Simulation summary

We ran r2SCAN on TaMnAl (space group Cmcm) and found that its calculated band gap is 0.0 eV.
When Sr$_2$Pb$_2$TeSe$_3$ (space group I4/mmm, tetragonal) is calculated with r2SCAN+rVV10, the calculated band gap is 1.0 eV.
We ran HSE06 on molybdenum rhenium arsenide (MoRe$_2$As$_7$) (space group Cmce, orthorhombic) and found that its calculated band gap is 1.3 eV.
When Zn$_2$FeRu(P$_2$O$_7$)$_2$ (space group P$\bar{1}$, triclinic) is calculated with HSE06, the calculated band gap is 3.4 eV.
When strontium nickel niobium oxide (Sr$_2$NiNbO$_6$) (space group I4/m, tetragonal) is calculated with HSE06, the calculated band gap is 0.9 eV.
We ran r2SCANh on In$_{14}$CrGe$_6$S$_{28}$ (space group P1, triclinic) and found that its calculated band gap is 1.4 eV.
When rocksalt ytterbium monoxide is calculated with r2SCAN, the calculated band gap is 0.0 eV. As measured, YbO (Fm-3m) has a band gap of 0.25 eV (film, optical absorption).
When thorium nickel antimonide (Th$_3$Ni$_3$Sb$_4$) (space group R3m, rhombohedral) is calculated with r2SCAN, the calculated band gap is 0.1 eV.